WC run on Cd4SSeTe2 (P-4m2), neutral Te-on-Se antisite, 32-atom cell finished: computed max. energy gap near E_F = 0.497 eV, computed occupied-unoccupied gap = 0.497 eV
hybrid DFT (HSE06) run on VBiO₄ (No. 5), lead incorporated on the bismuth sublattice, on 1 of 4 sublattice sites finished: computed max. energy gap near E_F = 2.326 eV, computed occupied-unoccupied gap = 1.271 eV, total magnetization of the cell = 1 μB, maximum local spin moment = 0.195 μB
RS-DDH run on Ti₃Sr₂O₈ (No. 12), indium incorporated on the titanium sublattice (site 2 of 2), on 1 of 6 sublattice sites (remark: doubtful) finished: computed max. energy gap near E_F = 2.673 eV
hybrid DFT (HSE06) run on Al₂MgO₄ spinel, strontium incorporated on the magnesium sublattice, on 1 of 8 sublattice sites finished: computed max. energy gap near E_F = 6.660 eV, computed occupied-unoccupied gap = 6.660 eV
GW (G₀W₀@r2SCAN) run on La2Ti2SiO9 (C2/m) finished: computed max. energy gap near E_F = 4.678 eV, computed occupied-unoccupied gap = 4.678 eV
hybrid DFT (HSE06) run on Al₃GaInSb₅ (No. 1), arsenic incorporated on the antimony sublattice (next to 2 Al and 2 In), on 1 of 15 sublattice sites finished: computed max. energy gap near E_F = 1.343 eV, computed occupied-unoccupied gap = 1.343 eV
hybrid DFT (HSE06) run on Ge₄SSeTe₂ (No. 160), neutral vacant selenium site, periodic cell with 32 atoms finished: computed max. energy gap near E_F = 0.260 eV, computed occupied-unoccupied gap = 0.000 eV
HSE06+D3 run on ordered ZnCl₁.₅Br₀.₅ (No. 25), sulfur incorporated on the chlorine sublattice (site 3 of 3), on 1 of 12 sublattice sites finished: computed max. energy gap near E_F = 2.359 eV, computed occupied-unoccupied gap = 2.040 eV, total magnetization of the cell = 1 μB, maximum local spin moment = 0.544 μB
hybrid DFT (HSE06) run on VNi₂PO₇ (No. 8), neutral vacant oxygen site (site 3 of 5), periodic cell with 33 atoms finished: computed max. energy gap near E_F = 2.332 eV, computed occupied-unoccupied gap = 2.332 eV, total magnetization of the cell = 12 μB, maximum local spin moment = 1.767 μB
TM run on PdCs₂S₂ (No. 36), platinum incorporated on the palladium sublattice, Pt doping level: 25% finished: computed max. energy gap near E_F = 1.062 eV, computed occupied-unoccupied gap = 1.062 eV
N12 run on BiCuSrSe₃ (No. 2) finished: computed max. energy gap near E_F = 0.700 eV, computed occupied-unoccupied gap = 0.700 eV
hybrid DFT (HSE06) run on In₇TiAs₅Sb₃ (No. 8), far configuration finished: computed max. energy gap near E_F = 0.448 eV, computed occupied-unoccupied gap = 0.448 eV, total magnetization of the cell = 2 μB, maximum local spin moment = 0.893 μB
hybrid DFT (HSE06) run on TiMnO4 (P21/c), neutral O vacancy (next to 2 Mn and 1 Ti), 36-atom cell finished: computed max. energy gap near E_F = 2.069 eV, computed occupied-unoccupied gap = 2.069 eV, total magnetization of the cell = 0.000 μB, maximum local spin moment = 3.333 μB
DFT (r2SCAN) run on wurtzite GaAs (No. 186), platinum incorporated on the gallium sublattice, Pt doping level: 2.78% (remark: doubtful) finished: computed max. energy gap near E_F = 0.325 eV [observed: undoped GaAs (F-43m): band gap = 1.43 eV (bulk)]
GW (G₀W₀@r2SCAN) run on hexagonal GaS, tantalum incorporated on the gallium sublattice, on 1 of 16 sublattice sites finished: computed max. energy gap near E_F = 0.722 eV, computed occupied-unoccupied gap = 0.620 eV [observed: undoped GaS (P63/mmc): band gap = 2.5 eV]
r2SCAN+rVV10 run on ZrBa₆S₈ (No. 225), arsenic incorporated on the sulfur sublattice (5-fold site), on 1 of 16 sublattice sites finished: computed max. energy gap near E_F = 1.460 eV, computed occupied-unoccupied gap = 0.000 eV
GW (G₀W₀@r2SCAN) run on RbI₃ (No. 62), sodium incorporated on the rubidium sublattice, on 1 of 8 sublattice sites finished: computed max. energy gap near E_F = 3.715 eV, computed occupied-unoccupied gap = 3.715 eV
hybrid DFT (HSE06) run on Hg₂CdS₂Se (No. 36), tellurium incorporated on the sulfur sublattice, on 1 of 12 sublattice sites finished: computed max. energy gap near E_F = 0.707 eV, computed occupied-unoccupied gap = 0.707 eV
hybrid DFT (HSE06) run on α-CaB₂H₈ (No. 70) finished: computed max. energy gap near E_F = 6.362 eV, computed occupied-unoccupied gap = 6.362 eV
B3PW91 run on enargite-type Cu₃PSe₄, rhenium incorporated on the copper sublattice (site 1 of 2), on 1 of 12 sublattice sites (remark: doubtful) finished: computed max. energy gap near E_F = 0.686 eV, computed occupied-unoccupied gap = 0.686 eV [observed: undoped Cu3PSe4 (Pmn21): band gap = 1.4 eV (powder, 295 K, diffuse reflectance)]
hybrid DFT (HSE06) run on Ag₂CO₃ (No. 11), iridium incorporated on the silver sublattice, Ir doping level: 6.25% finished: computed max. energy gap near E_F = 1.389 eV, computed occupied-unoccupied gap = 1.389 eV [observed: undoped Ag2CO3 (monoclinic, P21/m): band gap = 2.5 eV]
DFT-PBEsol run on SrAl4O7 (C2/c), Nb substituting for Sr, 1 in 4 finished: computed max. energy gap near E_F = 3.314 eV, computed occupied-unoccupied gap = 0.497 eV [observed: SrAl4O7 (C2/c): optical gap = 5.11 eV (powder, doped with 15% Dy3+, combustion synthesis, UV absorption)]
TM run on FeSi-type RuSi (No. 198) finished: computed max. energy gap near E_F = 0.267 eV, computed occupied-unoccupied gap = 0.267 eV [observed: band gap = 0.26 eV (electrical transport)]
DFT (r2SCAN) run on NaSr2InBr6 (R3), neutral Br vacancy (site 2 of 2), 30-atom cell finished: computed max. energy gap near E_F = 2.273 eV, computed occupied-unoccupied gap = 0.991 eV
N12 run on CdPbS₂ (No. 1), zinc incorporated on the cadmium sublattice (site 3 of 3), on 1 of 6 sublattice sites finished: computed max. energy gap near E_F = 1.070 eV, computed occupied-unoccupied gap = 1.070 eV
hybrid DFT (HSE06) run on ScYCS (No. 186), nitrogen incorporated on the carbon sublattice, on 1 of 8 sublattice sites finished: computed max. energy gap near E_F = 0.485 eV, computed occupied-unoccupied gap = 0.000 eV
mBEEF run on Bi₂Mg₂NaRb (No. 99), neutral vacant sodium site, periodic cell with 24 atoms finished: computed max. energy gap near E_F = 0.422 eV, computed occupied-unoccupied gap = 0.000 eV
DD-r2SCANH run on ordered Sn₀.₁₂₅Ge₀.₂₅Si₀.₆₂₅ (No. 25) finished: computed max. energy gap near E_F = 0.820 eV, computed occupied-unoccupied gap = 0.820 eV
DD-RSH-CAM run on Al₂Ca₃P₄ (No. 15) finished: computed max. energy gap near E_F = 2.079 eV, computed occupied-unoccupied gap = 2.079 eV
N12-SX run on AgP2VS6, Mg substituting for P in a sheet, 1 in 4 (remark: not the ground state) finished: computed max. energy gap near E_F = 0.776 eV, computed occupied-unoccupied gap = 0.776 eV, total magnetization of the cell = 3 μB, maximum local spin moment = 1.802 μB
hybrid DFT (HSE06) run on InPO4 (I41/amd), neutral O vacancy, 36-atom cell finished: computed max. energy gap near E_F = 3.618 eV, computed occupied-unoccupied gap = 3.618 eV [observed: undoped InPO4 (orthorhombic, Cmcm): band gap = 4.5 eV]
hybrid DFT (HSE06) run on Mo₆S₇Br (No. 1), short dopant–dopant distance finished: computed max. energy gap near E_F = 1.023 eV, computed occupied-unoccupied gap = 0.066 eV